{"compound": "Dy2MgS4", "space_group": "C2/m", "method": "DFT-r2SCAN", "shear modulus [GPa]": 33, "Young's modulus [GPa]": 86}
{"compound": "cubic Zr2MoAl", "space_group": "No. 225", "method": "DFT-r2SCAN", "shear modulus [GPa]": 43.7, "Young's modulus [GPa]": 119}
{"compound": "PtGaSi", "space_group": "R-3m", "method": "DFT-r2SCAN", "shear modulus [GPa]": 18.7, "Young's modulus [GPa]": 53.9}
{"compound": "hexagonal ScTiMn3Ge", "space_group": "No. 186", "method": "DFT-PBEsol", "shear modulus [GPa]": 88, "Young's modulus [GPa]": 229}
{"compound": "Li2MgTi3Sb2Te3", "space_group": "P63mc", "method": "DFT-r2SCAN", "shear modulus [GPa]": 16, "Young's modulus [GPa]": 42}
{"compound": "tetragonal ZrFe4Al8", "space_group": "No. 139", "method": "DFT-r2SCAN", "shear modulus [GPa]": 95, "Young's modulus [GPa]": 228}
{"compound": "cubic Mn3Ga", "space_group": "No. 221", "method": "DFT-r2SCAN", "shear modulus [GPa]": 50, "Young's modulus [GPa]": 121}
{"compound": "cubic Co3MoN4", "space_group": "No. 215", "method": "DFT-PBEsol", "shear modulus [GPa]": 37, "Young's modulus [GPa]": 106}
{"compound": "monoclinic LaAsSe", "space_group": "No. 12", "method": "r2SCAN+rVV10", "shear modulus [GPa]": 41, "Young's modulus [GPa]": 101}
{"compound": "monoclinic ZrNb3Mn8", "space_group": "No. 8", "method": "DFT-r2SCAN", "shear modulus [GPa]": 96, "Young's modulus [GPa]": 218}
{"compound": "tetragonal ZrTcO4", "space_group": "No. 109", "method": "DFT-r2SCAN", "shear modulus [GPa]": 92, "Young's modulus [GPa]": 242}
{"compound": "Mn2Pt4ZnGa", "space_group": "P4/mmm", "method": "DFT-r2SCAN", "shear modulus [GPa]": 77, "Young's modulus [GPa]": 204}
{"compound": "HfW2O5", "space_group": "Cmcm", "method": "r2SCAN+U", "shear modulus [GPa]": 35, "Young's modulus [GPa]": 98}
{"compound": "triclinic Mn4Ga5Al4Si2", "space_group": "No. 2", "method": "DFT-r2SCAN", "shear modulus [GPa]": 61, "Young's modulus [GPa]": 147}
{"compound": "trigonal La7Ti4OsO21", "space_group": "No. 165", "method": "r2SCAN+U", "shear modulus [GPa]": 75, "Young's modulus [GPa]": 192}
{"compound": "h-BN", "space_group": "P63/mmc", "method": "r2SCAN+rVV10", "shear modulus [GPa]": 101, "Young's modulus [GPa]": 246, "expt.": "Young's modulus = 33.73 GPa (α, ceramic, 298 K, hot-pressed, perpendicular to pressing direction); BN (cubic, F-43m): shear modulus = 409 GPa"}
{"compound": "tetragonal Fe2MoO6", "space_group": "No. 136", "method": "r2SCAN+U", "shear modulus [GPa]": 96, "Young's modulus [GPa]": 250}
{"compound": "tetragonal Fe2Co4AlSi", "space_group": "No. 123", "method": "DFT-r2SCAN", "shear modulus [GPa]": 125, "Young's modulus [GPa]": 314}
{"compound": "trigonal FeNi9Al2", "space_group": "No. 164", "method": "DFT-r2SCAN", "shear modulus [GPa]": 108, "Young's modulus [GPa]": 275}
{"compound": "trigonal LiMnTe2", "space_group": "No. 164", "method": "DFT-r2SCAN", "shear modulus [GPa]": 15, "Young's modulus [GPa]": 38}
{"compound": "CsMnBr3", "space_group": "P63/mmc", "method": "r2SCAN+U+rVV10", "shear modulus [GPa]": 8, "Young's modulus [GPa]": 21}
{"compound": "cubic ScIrTe", "space_group": "No. 216", "method": "DFT-r2SCAN", "shear modulus [GPa]": 61, "Young's modulus [GPa]": 160}
{"compound": "MAB phase Mn2AlB2", "space_group": "Cmmm", "method": "DFT-r2SCAN", "shear modulus [GPa]": 140, "Young's modulus [GPa]": 314, "expt.": "shear modulus = 102 GPa (with 9 to 12 vol% of impurity phases, at 300 K, by resonant ultrasound spectroscopy, on a polycrystal), Young's modulus = 243 GPa (with 9 to 12 vol% of impurity phases, at 300 K, by resonant ultrasound spectroscopy, on a polycrystal)"}
{"compound": "orthorhombic Sr3Fe2B4C4AsP", "space_group": "No. 41", "method": "DFT-r2SCAN", "shear modulus [GPa]": 76, "Young's modulus [GPa]": 183}